First-principles data

DFT-r2SCAN predicts that B7NSb6 [I-4m2] has a density of 5.982 g/cm³, a mean distance to the nearest neighbour of 2.181 Å, a lattice constant a of 3.598 Å, a lattice constant c of 35.18 Å and a mean distance from the Sb site to its 4 nearest neighbours of 2.235 Å.
r²SCAN+SOC predicts that MgTaCo2 [P4/mmm, #123] (-0.8% (001) biaxial strain) has a net magnetic moment of 0.33 μB/atom.
Hartree-Fock gives SnTaNbO6 [Cm, #8] (remark: doubtful: it relaxed to a cell whose proportions differ from the given one's by over 8%) a lowest optical phonon at the zone centre (negative if imaginary) of -78.55 cm⁻¹.
SCAN+rVV10 gives CoIr3Sb4Te4 [R3, #146] (+2.4% biaxial strain in (0001), no Poisson relaxation) an energy relative to the unstrained cell of 22.46 meV/atom and a mean in-plane stress, positive in tension of 6.684 GPa.
DFT-HSE06 predicts that FeCo2AlC [P4/mmm] (-2% biaxial strain in the (100) plane) has a net magnetic moment of 1.00 μB/atom.
PET-OMAD-S (machine-learned potential) predicts that ScInS2 [P6_3/mmc, #194] has an elastic constant C44 of 28.18 GPa, a Poisson's ratio (Hill average) of 0.256, a longitudinal speed of sound in a polycrystal of 4.642 km/s, a transverse speed of sound in a polycrystal of 2.658 km/s and an elastic Debye temperature of 316.4 K.
OFR2 gives SrCaGe [F-43m, #216] a volume of 33.2 Å³/atom. When SrCaGe (Pnma) is measured, the volume is 30.77 Å³/atom (diffraction).
DFT-r2SCAN predicts that Ba2AgAuSb2 [Pc] (-0.5% uniaxial strain along [100]) has a longest distance from Sb to its first shell of neighbours of 2.784 Å and a mean transverse strain of 0.140 %.